First-principles data

When Ti₂Ni₂Sn in P4₂/mnm is calculated with r2SCAN meta-GGA, the average volume per atom is 14.7 Å³ per atom. We ran PET-OMAD-S (machine-learned potential) on CaZnGa₃ in I4̄m2 and found that its average volume per atom is 18.8 Å³ per atom. We ran r²SCAN+D3(BJ) on ordered NbSe₄I₀.₅Cl₀.₅ in P1 and found that its average volume per atom is 25.5 Å³ per atom. We ran r2SCAN meta-GGA on Na₂Li₃SbO₅ in Cm and found that its average volume per atom is 11.1 Å³ per atom. When Mg₂ZnN₂ in I4/mmm is calculated with PET-OMat-S+D3(BJ) (machine-learned potential), the average volume per atom is 11.8 Å³ per atom. We ran GAM on CoPd₃ in R3̄m and found that its average volume per atom is 15.0 Å³ per atom. We ran WC on ZrFe₂Zn₂₀ in Fd3̄m and found that its average volume per atom is 13.8 Å³ per atom. We ran r²SCAN+rVV10 on Ca₂PbBr₆ in P3̄1m and found that its average volume per atom is 33.4 Å³ per atom. When Mn₃Ge in R3̄m is calculated with r²SCAN+rVV10, the average volume per atom is 13.3 Å³ per atom. We ran DFT (PBEsol) on ordered Sc₃AsSe₁.₅S₀.₅ in C2 and found that its average volume per atom is 19.3 Å³ per atom. We ran DFT (PBEsol) on Sr₂CaPdAl₃Ge₂ in Amm2 and found that its average volume per atom is 21.6 Å³ per atom. We ran PET-OMAD-S (machine-learned potential) on Ga₄Al₂AsSb₅ in Cm and found that its average volume per atom is 27.7 Å³ per atom. We ran SevenNet-0 (machine-learned potential) on orthorhombic LuFeO3 in Pnma and found that its average volume per atom is 11.2 Å³ per atom. As measured, it has a volume of 10.94 Å³/atom (diffraction). We ran DFT (PBEsol) on ordered Mg₀.₂₅Hg₀.₂₅Zn₀.₅Se₀.₅S₀.₅ in Cm and found that its average volume per atom is 23.1 Å³ per atom. When CaWO4 in P2/c is calculated with MACE-MPA-0 (machine-learned potential), the average volume per atom is 13.6 Å³ per atom. In the lab, CaWO4 (I41/a) shows a volume of 13.03 Å³/atom (diffraction). When ordered Mg₀.₈Cd₀.₂Te in R3m is calculated with HSE06 hybrid DFT, the average volume per atom is 34.0 Å³ per atom. When MnSnNi6 in Fm-3m is calculated with r2SCAN meta-GGA, the average volume per atom is 12.0 Å³ per atom. We ran DFT (PBEsol) on MgSc₃Ru₂ in P4/mmm and found that its average volume per atom is 18.4 Å³ per atom. When HfZr₂CN₂ in I4/mmm is calculated with PET-OMAD-S (machine-learned potential), the average volume per atom is 11.9 Å³ per atom. When SrZn₂Al₅ in Immm is calculated with PET-OMAD-S (machine-learned potential), the average volume per atom is 18.9 Å³ per atom. When TaMnPt₂ in I4/mmm is calculated with DFT (PBEsol), the average volume per atom is 14.7 Å³ per atom. We ran r2SCAN meta-GGA on HfZr₄Al in Amm2 and found that its average volume per atom is 21.9 Å³ per atom. We ran DFT (PBEsol) on RbBe4P3 in C2/m and found that its average volume per atom is 15.9 Å³ per atom. When Ta2Nb5V5 in P2/m is calculated with PET-OMAD-S (machine-learned potential), the average volume per atom is 15.8 Å³ per atom. When Ir₃Ni in P4/mmm is calculated with DFT (PBEsol), the average volume per atom is 13.2 Å³ per atom. We ran DFT (PBEsol) on Fe3Pd5 in Cmmm and found that its average volume per atom is 13.6 Å³ per atom. We ran DFT (PBEsol) on Ag4CdHgSi2Se2Te6 in Cm (remark: doubtful: it relaxed to a cell whose proportions differ from the given one's by over 8%) and found that its average volume per atom is 29.1 Å³ per atom. When ordered SrS₀.₂₅Te₀.₆₂₅Se₀.₁₂₅ in Immm is calculated with HSE06 hybrid DFT, the average volume per atom is 34.3 Å³ per atom. We ran PET-OMat-S (machine-learned potential) on NiSi (nickel monosilicide) in P4/mmm and found that its average volume per atom is 11.2 Å³ per atom. When NiSi (Pnma) is measured, the volume is 12.15 Å³/atom (diffraction). We ran MACE-MPA-0 (machine-learned potential) on CsGaBiH in P3m1 and found that its average volume per atom is 30.0 Å³ per atom. We ran r2SCAN meta-GGA on SrY₄Se₅ in C2/m and found that its average volume per atom is 25.0 Å³ per atom. We ran r2SCAN meta-GGA on ordered Zn₀.₅Hg₀.₅Se₀.₅Te₀.₅ in C2 and found that its average volume per atom is 28.7 Å³ per atom.